DFT results

When a Na (110)/Pt2Ge3 (201) stack, lattice match 4 is calculated with r²SCAN+rVV10, the ideal work of separation (W_sep) is 1.47 J/m^2, the shortest interfacial contact distance is 2.86 Å and the work function difference (Na minus Pt2Ge3) is -1.80 eV. We ran r²SCAN with HSE06 band edges on GaAs (110) contacted by V (remark: this method failed a lab check: a barrier's change between two contacts on one III–V crystal; this method failed a lab check: a barrier's change between two nitrides or other such compounds on Si or Ge) and found that its Φ_Bn is 0.294 eV and its Φ_Bp is 0.932 eV. Experimentally, V on GaAs has a Schottky barrier for electrons of 0.8 eV (film, 1e+16 carriers per cm³, MOCVD-grown GaAs, metal deposited in UHV, I-V). We ran r²SCAN+rVV10 with HSE06 band edges on the Ni3P (110)/Ge2Sb2Te5 (0001) interface (remark: this method failed a lab check: a barrier's change between two metals on one substrate) and found that its Φ_Bn is 0.0878 eV and its Φ_Bp is 0.245 eV. We ran r²SCAN+rVV10 on Fm-3m Pd(111) on Pmmn Cu3Sn(100) and found that its ideal work of separation (W_sep) is 3.77 J/m^2, its shortest interfacial contact distance is 2.60 Å and its work function difference (Pd minus Cu3Sn) is 0.611 eV. We ran r²SCAN on CaZn2As2 [P-3m1, trigonal] and found that its V/N is 20.8 Å3/atom. When it is measured, the volume is 21.03 Å³/atom (diffraction). We ran r²SCAN+rVV10 with HSE06 band edges on the Na3OCl (110)/InGaSb2 (100) [zincblende (110)] heterojunction, lattice match 2 and found that its VBO (Na3OCl relative to InGaSb2) is -3.18 eV and its CBO (Na3OCl relative to InGaSb2) is 0.369 eV. When the PbZrO3 (001)/ScNiSb (100) heterojunction is calculated with r²SCAN+rVV10 with HSE06 band edges, the VBO (PbZrO3 relative to ScNiSb) is -3.25 eV and the CBO (PbZrO3 relative to ScNiSb) is -0.0771 eV. We ran r²SCAN+rVV10 on a Lu (0001)/Sc5Ge3 (0001) stack and found that its ideal work of separation (W_sep) is 2.46 J/m^2, its shortest interfacial contact distance is 2.80 Å and its work function difference (Lu minus Sc5Ge3) is -0.467 eV.